Cr2Ti2O7 in P-1 / HSEsol (remark: without LO-TO splitting) / highest zone-center phonon 839 cm-1
potassium ferrate(VI) in Pnma, no. 62 / r2SCAN+U / formation energy -1.4 eV/atom [lab value: formation enthalpy = -1027 kJ/mol]
iridium silicide Ir<sub>5</sub>Si<sub>3</sub> in R-3m, no. 166 / linear response in r2SCAN / electron-phonon coupling λ 0.28
lithium magnesium selenide Li<sub>2</sub>MgSe<sub>2</sub> in R3m, no. 160 / r2SCAN+rVV10 / density 3.24 g/cm³ / energy above competing phases 49 meV/atom / cohesive energy 3.48 eV/atom
Ti<sub>5</sub>Ni<sub>4</sub>CuGaGe<sub>4</sub> in R3m, no. 160 / HSE06 / calculated least direct gap 0.99 eV / density 6.68 g/cm³ / energy above competing phases 43 meV/atom
radium lead titanium oxide Ra<sub>2</sub>PbTiO<sub>6</sub> in P4mm, no. 99 / r2SCAN / shear modulus 76 GPa / Young's modulus 188 GPa
nickel aluminum telluride Ni<sub>3</sub>AlTe<sub>2</sub> in P6<sub>3</sub>/mmc, no. 194 / r2SCAN+rVV10 / bulk modulus 56 GPa
delafossite CuAlO2 in R-3m / r2SCAN, Reuss's bound at 300 K / Reuss bulk modulus at 300 K by r2SCAN 173.9 GPa [lab value: bulk modulus = 200 GPa (high-pressure X-ray diffraction)]
Lu<sub>2</sub>CO in P4/mmm, no. 123 / r2SCAN / root-mean-square Fermi velocity 7.04 10⁵ m/s / plasma frequency along a 2.86 eV / plasma frequency along b 2.86 eV / plasma frequency along c 2.85 eV
LuYO2S in P3m1, temperature: 300 / HSE06 / lattice thermal conductivity in its best direction at 300 K by the Boltzmann equation in HSE06 14.21 W/(m K) / mean lattice thermal conductivity with one isotope of each element at 300 K by the Boltzmann equation in HSE06 12.31 W/(m K) / share of the heat-carrying phonons' scattering that is by four-phonon collisions at 300 K by the Boltzmann equation in HSE06 4.1 % / free path beyond which half of the heat is carried at 300 K by the Boltzmann equation in HSE06 55.8 nm / lattice thermal conductivity along a at 300 K by the Boltzmann equation in HSE06 14.21 W/(m K) / lattice thermal conductivity along b at 300 K by the Boltzmann equation in HSE06 14.21 W/(m K)
La<sub>3</sub>Ti<sub>2</sub>Ge<sub>4</sub>N<sub>11</sub> in Pba2, no. 32 / r2SCAN / volume 15 Å³/atom
niobium selenide Nb<sub>5</sub>Se<sub>4</sub> in I4/m, no. 87 / r2SCAN / shear modulus 55 GPa / Young's modulus 143 GPa